Computed values

Calculations on GeSb2Se4 (space group I-4m2) (at 1.5 GPa) with PBEsol yield a calculated band gap of 0.0 eV.

Calculations on an atomically thin sheet of boron nitride (uniaxial Δa/a$_0$ = +1.2%, with a the shortest lattice vector) with PBE yield an energy relative to the unstrained cell of 3.260 meV/atom and a uniaxial stress, positive in tension of 3.208 N/m.

With PBE, we obtain for O6 Pb2 Sn1 Ti1 (space group P4/mmm, tetragonal) (pressurized to 6 GPa) a calculated smallest direct gap of 1.729 eV.

Calculations on ordered PbZr$_{0.5}$Ti$_{0.5}$O$_3$ (space group P4mm, tetragonal) with PBE yield a formation energy of -2.4 eV/atom.

With PBEsol, we obtain for ordered Ge$_{0.125}$Si$_{0.875}$ (space group R3m, rhombohedral) (under biaxial strain of +1.6% in the (0001) plane, other dimensions fixed) a hole mass (harmonic mean over directions) of 0.207 m_e, an energy relative to the unstrained cell of 7.210 meV/atom and a mean in-plane stress, positive in tension of 3.426 GPa.

With PBE, we obtain for Ga1 Hg1 (space group P2$_1$3, cubic) a lattice constant a of 5.709 Å, a density of 9.651 g/cm³, a mean distance to the nearest neighbour of 2.975 Å, a shortest distance from Ga to its first shell of neighbours of 2.975 Å and a longest distance from Ga to its first shell of neighbours of 3.531 Å.

Calculations on SrGeCO (space group P3m1) (on the lattice of SrSnCO) with PBEsol yield a lowest optical phonon at the zone centre (negative if imaginary) of 102.9 cm⁻¹.

With r²SCAN+rVV10, we obtain for Ge2 I3 Sb1 Se2 (space group Cmcm, orthorhombic) (remark: doubtful: it includes the strain energy of another functional's geometry) a formation energy of -0.4 eV/atom.

With WC, we obtain for As4 Cs4 Ni1 Pd1 (space group C2/m, monoclinic) a volume of 32 Å³/atom.

Calculations on alpha-cristobalite SiO2 (space group P43212) with PBEsol yield a calculated smallest direct gap of 5.515 eV. In the lab, SiO2 (P42/mnm) shows an optical gap of 8.75 eV (single crystal, 290 K, optical absorption threshold).

Calculations on VNbO4 (space group Cmmm) with LDA yield a density of states within about 0.2 eV of the Fermi level of 0.583 states/eV per atom and a spin polarisation near the Fermi level of 71.61 %.

With PBE, we obtain for lanthanum yttriate (space group P3m1, trigonal) (constrained to the LaScO$_3$ lattice) a calculated band gap of 4.2 eV.

With LDA, we obtain for ordered In$_{0.75}$Ga$_{0.25}$P (space group Cm, monoclinic) (remark: doubtful: the gap is so narrow that the bands may be inverted) an electron effective mass of 0.03 m_e.

With PBE, we obtain for Al1 C4 Cr1 Ti6 (space group P$\bar{6}$m2, hexagonal) (+1% (0001) biaxial strain) a magnetic moment of 0.2 μB/atom.

Calculations on ordered Cd$_{0.5}$Zn$_{0.5}$S (space group P3m1, trigonal) (uniaxially strained by +2% along [0001], zero transverse strain) with AM05 yield an energy relative to the unstrained cell of 3.239 meV/atom and a uniaxial stress, positive in tension of 2.216 GPa.

Calculations on hexagonal CoNiP (space group P-62m) with PBE yield a volume of 11 Å³/atom.

With PET-MAD-S 1.6+D3(BJ) (machine-learned potential), we obtain for an atomically thin sheet of Al1 Ga5 Se6 (in-plane strain: -1.5%, biaxial) an energy relative to the unstrained cell of 4.484 meV/atom and a mean in-plane stress, positive in tension of -1.629 N/m.

With PBE, we obtain for AgInOSe (space group P3m1) a formation energy of -0.5 eV/atom.

Calculations on Bi3 Se1 Te2 (space group P3m1, trigonal) with PBE+D3(BJ) yield a volume of 32 Å³/atom.

Calculations on W2SeTe3 (space group P3m1) with rev-vdW-DF2 yield a density of 9.503 g/cm³ and a mean distance to the nearest neighbour of 2.677 Å.

With PBEsol, we obtain for an atomically thin sheet of S1 Se1 V1 a largest spin moment on one atom of 0.769 μB.

With PBE, we obtain for I1 Mg1 P1 Zn1 (space group P3m1, trigonal) (+1.6% (0001) biaxial strain) a lowest optical phonon at the zone centre (negative if imaginary) of 46.13 cm⁻¹.

With LDA, we obtain for ZnSiO3 (space group Ibam) a hole mass (harmonic mean over directions) of 1.611 m_e.

With PBEsol, we obtain for Al1 Hf2 O7 Sc1 (space group C2, monoclinic) a volume of 12 Å³/atom.

With PBE+U, we obtain for Fe2 O14 P4 Sr1 (space group P$\bar{1}$, triclinic) (ferromagnetically ordered) a magnetic moment of 0.5 μB/atom.

Calculations on cubic V$_4$GaS$_8$ with PBEsol yield a volume of 17 Å³/atom. Experiment gives it a volume of 17.34 Å³/atom (diffraction).

With LDA, we obtain for zinc blende gallium monoarsenide (pressurized to 3 GPa) an electron effective mass of 0.02 m_e. Experimentally, GaAs (cubic, F-43m) at ambient pressure has an electron mass of 0.067 m_e (300 K).

Calculations on Cd6 S5 Te1 (space group P3m1, trigonal) with PET-OMat-S (machine-learned potential) yield an elastic constant C44 of 14.38 GPa.

With r2SCAN, we obtain for MgZnO2 (space group Fd-3m) (remark: doubtful: it includes the strain energy of another functional's geometry) a formation energy of -2.3 eV/atom.

Calculations on Cs1 I6 Rb1 Zr1 (space group F$\bar{4}$3m, cubic) with PBE yield a volume of 47 Å³/atom.

Calculations on Fe1 Ni6 Pt1 (space group Pmm2, orthorhombic) (under biaxial strain of +1.5% in the (001) plane, other dimensions fixed) with PBEsol (remark: doubtful) yield an energy relative to the unstrained cell of 7.667 meV/atom.

Calculations on N3 Nb2 Ti1 (space group P2/m, monoclinic) with PBE yield a formation energy of -1.3 eV/atom.